TaZr3C2N2 in R-3m, #166, +2% (0001) biaxial strain; mTASK; theoretical bandgap energy 0.00 eV
SmSF in P4/nmm; r2SCAN+SOC; D(E) averaged from about 0.2 eV below to about 0.2 eV above E_F 0.875 states/eV per atom; largest single-site spin moment (m_max) 4.955 Bohr magnetons; maximum absolute m_orb over all atomic sites 0.476 Bohr magnetons
VMgBr6 in R-3, #148, (0001) in-plane biaxial strain of +3%, no out-of-plane cell relaxation; PBEsol+DMFT; max. long-lived d moment (PM state) 1.198 Bohr magnetons; largest unscreened (instantaneous) d-shell local moment 1.865 Bohr magnetons; quasiparticle mass renormalization 2.446
CuPtSr2 in P6_3/mmc, #194, -3% (0001) biaxial strain; CHGNet 0.3.0 (machine-learned potential); atomic volume 31.6 Å³ per atom
SrInAgSSe2 in Cmcm; SevenNet-0 (machine-learned potential); Hill-averaged shear modulus G_H 12.97 GPa; Hill Young's modulus E_H 35.25 GPa; Poisson's ratio (Voigt–Reuss–Hill average) 0.359; longitudinal wave velocity of the polycrystalline aggregate 3.243 km s⁻¹; transverse wave speed c_T in a polycrystalline solid 1.520 km s⁻¹; Debye temperature (elastic) 175.0 K
Al2CuGeO6 in P-3m1, #164; rev-vdW-DF2; net magnetic moment μ 0.11 μ_B/atom
TiSc2Mg2 in I4/mmm, #139; TPSS (remark: doubtful: it includes the strain energy of another functional's geometry); heat of formation -0.01 eV atom⁻¹
Pb4GeS2Se3 in R-3m, #166; r2SCAN+rVV10; theoretical minimum direct band gap 0.487 eV
Zn3Be2MgTe6 in P3m1, #156; SevenNet-l3i5 (machine-learned potential) (remark: without LO-TO splitting); highest Γ-point phonon frequency 390 cm^-1
Al5PAs2Sb2 in I-4m2; HSE06; theoretical minimum direct band gap 1.519 eV; orientationally averaged effective hole mass (harmonic average) 0.245 m₀
CSe2 in R-3c, at 1 GPa; r2SCAN+D3(BJ); orientationally averaged effective hole mass (harmonic average) 1.393 m₀; median of the energy distribution of optical transitions 3.583 eV
chalcopyrite CuGaS2 in I-42d; PBEsol; atomic volume 18.3 Å³ per atom; vs experiment: volume 18.75 Å³/atom (diffraction)
In3Fe in P4_2/mnm, #136; PET-OMat-S (machine-learned potential); lowest zone-center optical phonon frequency (negative if imaginary) 43.74 cm^-1
lead(II) zirconate in Amm2, #38, -0.75% uniaxial strain parallel to [001]; HSE06; d_max from Zr to its first coordination shell 2.205 Å; mean lateral strain ε_lat 0.180 %
SnTiCa2PN3 in Pm, #6, +2.4% (001) biaxial strain; PBEsol; ΔE vs. the undeformed cell 9.464 meV/atom; average in-plane stress (tensile positive) 4.249 GPa
Ti3Sn in Pm-3m, -0.8% biaxial strain in the (001) plane; HSE06 (remark: doubtful: the average over energy may be far from the value at the Fermi level itself, and can even change the other way); D(E) averaged from about 0.2 eV below to about 0.2 eV above E_F 0.803 states/eV per atom
Co4W3Ta2 in P-3m1, #164, fixed Ta2W3Mo4 cell; HISS; net magnetic moment μ 0.95 μ_B/atom
CoRuSc4 in P4/mmm, #123; LDA (remark: doubtful: it includes the strain energy of another functional's geometry); heat of formation -0.35 eV atom⁻¹
Pb4Ge7C5 in Pm, #6; r²SCAN; a-axis length 5.434 Å; unit-cell parameter b 3.233 Å; unit-cell edge length c 18.14 Å; ρ_calc 7.283 g/cc; mean distance to the closest neighbouring atom 2.084 Å; angle β between the conventional lattice vectors a and c 90.19 deg
SrScPt2Ga2 in P-3m1; WC; D(E) averaged from about 0.2 eV below to about 0.2 eV above E_F 0.590 states/eV per atom
Ni6Pd2CoFe3 in P4mm, #99, +0.5% (110) biaxial strain; EAM (force field); ΔE vs. the undeformed cell 0.420 meV/atom; average in-plane stress (tensile positive) 1.135 GPa
Fe2Ta in Fd-3m, #227; optB88-vdW; net magnetic moment μ 0.79 μ_B/atom
CdLi2SiS2Se2 in Cc, #9, -0.75% (001) biaxial strain; r²SCAN; orientationally averaged effective hole mass (harmonic average) 0.926 m₀; ΔE vs. the undeformed cell 0.749 meV/atom; average in-plane stress (tensile positive) -0.649 GPa
ZrNa2SO6 in R-3, #148; HSEsol; theoretical minimum direct band gap 4.530 eV